nickeline (NiAs) (P63/mmc), +1% biaxial strain in the (0001) plane / PBEsol / electron-phonon resistivity at 300 K: 18 uOhm cm [experiment: unstrained NiAs (P63/mmc): resistivity 34 μΩ cm (powder, 300 K, four-lead)]
CsCl-type RhAl / PBEsol / electron-phonon resistivity at 300 K: 4 uOhm cm
cubic LuH₂ / PBEsol / electron-phonon resistivity at 300 K: 12 uOhm cm [experiment: resistivity 9.3 μΩ cm (cubic fluorite, 295 K, four-probe resistivity)]
B2 RuAl (Pm3̄m), +1.6% isotropic strain within the (001) plane / PBEsol / electron-phonon resistivity at 300 K: 7 uOhm cm [experiment: unstrained RuAl (Pm-3m): resistivity 14.3 μΩ cm (polycrystal, 300 K, van der Pauw)]
hexagonal ZrMoC₂ (P6̄m2) / r²SCAN / electron-phonon resistivity at 300 K: 31 uOhm cm
tetragonal LaCu₂Si₂ (I4/mmm) / PBEsol / electron-phonon resistivity at 300 K: 12 uOhm cm
beta′-MgAg / r²SCAN / electron-phonon resistivity at 300 K: 4 uOhm cm [experiment: resistivity 4.873 μΩ cm]
trigonal TiNbB (P3m1) / PBEsol / electron-phonon resistivity at 300 K: 35 uOhm cm
hexagonal ordered MoSb₀.₅P₀.₅ (P6̄m2), at the lattice parameters of Mo₂AsP / PBEsol / electron-phonon resistivity at 300 K: 14 uOhm cm
Pt (Fm-3m), at 6 GPa / PBEsol / electron-phonon resistivity at 300 K: 7 uOhm cm [experiment: Pt (Fm-3m) at ambient pressure: resistivity 10.6 μΩ cm (wire)]
Al / r²SCAN / electron-phonon resistivity at 300 K: 2 uOhm cm [experiment: resistivity 2.7 μΩ cm (fcc, 298 K)]
rock salt ScP (Fm3̄m) / r²SCAN / electron-phonon resistivity at 300 K: 16 uOhm cm
tetragonal CaRu₂P₂ (I4/mmm), at the lattice parameters of CaNi₂P₂ / PBEsol / electron-phonon resistivity at 300 K: 10 uOhm cm
D022 TaAl₃ / PBEsol (remark: doubtful) / electron-phonon resistivity at 300 K: 24 uOhm cm [experiment: resistivity 141.9 μΩ cm]
fluorite-type PtGa₂ (Fm3̄m), -1% isotropic strain within the (110) plane / PBEsol / electron-phonon resistivity at 300 K: 11 uOhm cm [experiment: unstrained PtGa2 (Fm-3m): resistivity 19.05 μΩ cm (single crystal, 293 K, four-probe)]
LaRh2B2C (I4/mmm) / PBEsol / electron-phonon resistivity at 300 K: 17 uOhm cm
trigonal Ru₂RhNi (P3m1) / PBEsol / electron-phonon resistivity at 300 K: 12 uOhm cm
AlB2-type YB₂ / PBEsol / electron-phonon resistivity at 300 K: 13 uOhm cm [experiment: resistivity 39 μΩ cm (298 K)]
hcp Y (P63/mmc) / PBEsol / electron-phonon resistivity at 300 K: 51 uOhm cm [experiment: resistivity 57 μΩ cm (298 K)]
α-Zr (P6₃/mmc), under uniaxial strain of -1.2% in the [112̄0] direction / PBEsol / electron-phonon resistivity at 300 K: 52 uOhm cm [experiment: unstrained Zr (hcp, P63/mmc): resistivity 40 μΩ cm (293 K)]
AlB2-type ScB₂, 6 GPa / PBEsol / electron-phonon resistivity at 300 K: 7 uOhm cm [experiment: ScB2 (P6/mmm) at ambient pressure: resistivity 15 μΩ cm (295 K)]
hexagonal NbC (P6₃/mmc) / PBEsol / electron-phonon resistivity at 300 K: 33 uOhm cm [experiment: NbC (cubic (A1), Fm-3m): resistivity 35 μΩ cm]
trigonal Hf₂TiN₃ (P3̄m1) / PBEsol / electron-phonon resistivity at 300 K: 18 uOhm cm
TiNbC2 (P-3m1) / r²SCAN / electron-phonon resistivity at 300 K: 50 uOhm cm